Crystal  Space group  Method  Result  observed
AlZnMg  F-43m, No. 216  PET-OMAD-S (machine-learned potential)  lowest ω_opt(Γ) (< 0 if imaginary) 215.8 cm^-1  -
Zn2SrCs2Se4  C2/m, No. 12  TASK  theoretical E_gap 3.42 eV  -
Pt8Ti  I4/mmm, No. 139  r2SCAN+SOC  V/N 15.1 Å³ per atom  volume 14.96 Å³/atom (diffraction)
PtNi3Sc4Sb4  P-43m, No. 215  PBEsol+DMFT  largest long-lived d-shell local moment in the paramagnetic state 0.032 Bohr magnetons; highest instantaneous on-site magnetic moment of the d electrons 0.957 Bohr magnetons  -